Calculated properties

* B1 iron(II) oxide, [110], [001] shear strain component = +2.25%: DFT-PBE D(E) averaged from about 0.2 eV below to about 0.2 eV above E$_{F}$ 0.662 states/eV per atom, mean magnitude of the group velocity on the Fermi surface 3.057 10⁵ m/s, spin polarisation near the Fermi level -99.52 %, largest single-site spin moment (m$_{max}$) 3.462 μB, energy relative to the unstrained structure 0.484 meV/atom, τ$_{shear}$ 0.724 GPa [expt.: FeO (Fm-3m): ordered moment 4.03 μB (for Fe, for the composition Fe₀.₉₉O, at 8 K, by neutron diffraction, on a powder)]